First-principles data

Q: What does HSE06 hybrid DFT give for tetragonal Ca4PbTe5 (#139)?
A: The calculated band-gap energy is 1.75 eV.

Task: estimate the r²SCAN+rVV10 result for substitutional iron on the platinum site (Fe_Pt) in cubic Hf6PtBi (#200) (1 of 4 replaced).
Answer: average DOS within approximately ±0.4 eV of the Fermi level 0.849 states/eV per atom, spin polarization ratio near the Fermi energy -7.90 %, net spin magnetic moment per cell 1.601 Bohr magnetons and largest local spin magnetic moment μ_spin 2.822 Bohr magnetons

Q: What does r2SCAN meta-GGA give for substitutional gold on the zinc site (Au_Zn) in ecandrewsite (ZnTiO3) (1 of 8 replaced)?
A: The lattice parameter a is 5.100 angstrom, the lattice constant c is 14.07 angstrom, the ⟨dNN⟩ (dopant site, 6-fold coordination) is 2.264 angstrom and the relative change in volume per atom is 2.613 %.

Task: estimate the HSE06 hybrid DFT result for substitutional tin on the silicon site (Sn_Si) (site 2 of 2) in α-Si3N4 (1 of 12 replaced).
Answer: calculated maximum gap around the Fermi energy 5.378 eV and calculated energy gap between occupied and unoccupied states 5.378 eV
As measured, undoped Si3N4 (P31c) has an optical gap of 5.6 eV (powder, diffuse reflectance edge).

Task: estimate the r2SCAN meta-GGA result for hexagonal Pd5AgSn3 (#193).
Answer: cell volume per atom 17.1 Å^3/atom

Q: What does HSE06 hybrid DFT give for the (010) face of monoclinic Li2TaO3 (#12) (film 4.4 angstroms in thickness)?
A: The electron affinity χ is 2.32 eV.

Q: What does PBEsol+DMFT give for monoclinic NiSnTe4 (#10)?
A: The largest lasting magnetic moment of any d shell in the paramagnetic regime is 0.082 Bohr magnetons and the instantaneous d-shell moment (maximum over sites) is 1.014 Bohr magnetons.

Q: What does DFT (PBEsol) give for Ni3SiGe3 (Cm)?
A: The cell volume per atom is 13.8 Å^3/atom.

Task: estimate the HSE06 hybrid DFT result for the (11-20) face of hexagonal Si3C (#187) (film 8.5 angstroms in thickness) (remark: doubtful: it includes the strain energy of another functional's geometry).
Answer: surface energy per unit area 0.27 J m-2

Task: estimate the mBEEF result for substitutional copper on the cobalt site (Cu_Co) in tetragonal CoPtO4 (#109) (1 of 4 replaced).
Answer: average DOS within approximately ±0.4 eV of the Fermi level 0.440 states/eV per atom, spin polarization ratio near the Fermi energy -36.07 %, net spin magnetic moment per cell 9.346 Bohr magnetons and largest local spin magnetic moment μ_spin 2.493 Bohr magnetons

Task: estimate the HSEsol result for the (100) face of tetragonal Pb4SnTe5 (#139) (film 9.1 angstroms in thickness).
Answer: ionisation energy 4.84 eV

Q: What does HSE06 hybrid DFT give for a film with its surfaces parallel to the (010) planes of TiPd (around 11 Å in thickness, indices relative to the ordered structure's axes, outermost Pd exchanged for Au)?
A: The calculated band-gap energy is 0.00 eV.